First-principles data

Q: What does SevenNet-0 (machine-learned potential) give for CdZnSn2O6 (R3)?
A: The lowest optical phonon at the zone centre (negative if imaginary) is 98.35 cm⁻¹.

Q: What does PBE0@PBE give for In2GaAlO6 (R3) (+1.6% biaxial strain in the (0001) plane)?
A: The calculated band gap is 3.88 eV.

Q: What does r2SCAN+rVV10 give for Ga₂AlPAs₂ (Pm)?
A: The hole mass (harmonic mean over directions) is 0.207 m_e.

Q: What does r2SCAN give for MoCrAlC (P6₃mc)?
A: The density of states within about 0.2 eV of the Fermi level is 0.599 states/eV per atom.

Q: What does PBE give for TiSiC2 (P3m1)?
A: The elastic constant C13 is 122.9 GPa, the elastic constant C33 is 217.9 GPa and the elastic constant C44 is 66.76 GPa.

Task: estimate the PET-OMat-S (machine-learned potential) result for WNbC₂ (R3̄m).
Answer: formation energy -0.14 eV per atom

Task: estimate the PBE result for InAlO₃ (C2/m).
Answer: calculated band gap 1.96 eV

Q: What does PBE give for TiTaRuPt (Pmmm)?
A: The density of states within about 0.2 eV of the Fermi level is 1.008 states/eV per atom and the mean Fermi velocity is 4.177 10⁵ m/s.

Q: What does LAK give for TiRh (R-3m)?
A: The density of states within about 0.2 eV of the Fermi level is 0.745 states/eV per atom, the mean Fermi velocity is 5.101 10⁵ m/s and the energy relative to the P-6m2 structure is -64.72 meV/atom.

Q: What does PET-OMAD-S (machine-learned potential) give for K₂TaAsO₆ (Fm3̄m)?
A: The shear modulus (Hill average) is 134.0 GPa, the Young's modulus (Hill average) is 323.9 GPa, the elastic constant C11 is 394.4 GPa, the elastic constant C12 is 80.98 GPa, the elastic constant C44 is 120.7 GPa and the Poisson's ratio (Hill average) is 0.209.

Task: estimate the PBE result for MoCu₅ (Cm) (remark: doubtful: it includes the strain energy of another functional's geometry).
Answer: formation energy 0.24 eV per atom

Task: estimate the GFN1-xTB (tight binding) result for ordered Mo₀.₅W₀.₅S₂ (P6̄m2) (under biaxial strain of +1.6% in the (0001) plane) (remark: doubtful: it relaxed to a cell whose proportions differ from the given one's by over 8%).
Answer: electron effective mass 0.80 electron masses

Q: What does r2SCAN give for MoPdGe (P4/nmm)?
A: The volume is 15.9 Å³ per atom.

Q: What does HSE06 give for PbCdSSe (P6₃mc) (uniaxial strain ∥ [0001]: -2.25%)?
A: The calculated smallest direct gap is 1.922 eV.

Task: estimate the SevenNet-0 (machine-learned potential) result for Bi2RuFeO6 (R3).
Answer: lowest optical phonon at the zone centre (negative if imaginary) 75.67 cm⁻¹

Q: What does MACE-MPA-0 (machine-learned potential) give for ordered Sc₀.₆Al₀.₄N (I4/mmm)?
A: The shear modulus (Hill average) is 143.2 GPa, the Young's modulus (Hill average) is 347.7 GPa, the elastic constant C11 is 400.0 GPa, the elastic constant C12 is 51.36 GPa, the elastic constant C13 is 132.8 GPa and the elastic constant C33 is 402.5 GPa.

Q: What does vdW-DF-C09 give for CdHgZn₂Te₄ (R3m) (under biaxial strain of +2.25% in the (0001) plane)?
A: The calculated band gap is 0.39 eV.

Task: estimate the vdW-DF-cx result for RbCuMnN2 (P-4m2).
Answer: formation energy -0.15 eV per atom

Task: estimate the PBE result for hcp cobalt (P6₃/mmc).
Answer: density of states within about 0.2 eV of the Fermi level 0.836 states/eV per atom, mean Fermi velocity 3.779 10⁵ m/s, spin polarisation near the Fermi level -61.33 % and largest spin moment on one atom 1.632 μB
In experiments on it, the ordered moment is 1.71 μB (powder, for Co).

Q: What does revTPSS give for Ge₂BiIn₃Te₈ (Pm)?
A: The density of states within about 0.4 eV of the Fermi level is 0.538 states/eV per atom.

Q: What does PET-OMAD-S (machine-learned potential) give for ordered Ga₀.₇₅Al₀.₂₅As (P3m1) (remark: without LO-TO splitting)?
A: The highest zone-center phonon is 357 cm⁻¹.

Q: What does r2SCAN give for GeV3C3Sn (Pmm2)?
A: The formation energy is 0.38 eV per atom.

Q: What does PBE give for LaLuV2O8 (I-4m2) (remark: doubtful)?
A: The hole mass (harmonic mean over directions) is 4.567 m_e.

Q: What does LDA give for Zr₂GeSiO₈ (P4̄m2) (biaxially strained by +3% in the (100) plane, cell otherwise fixed)?
A: The electron effective mass is 1.05 electron masses.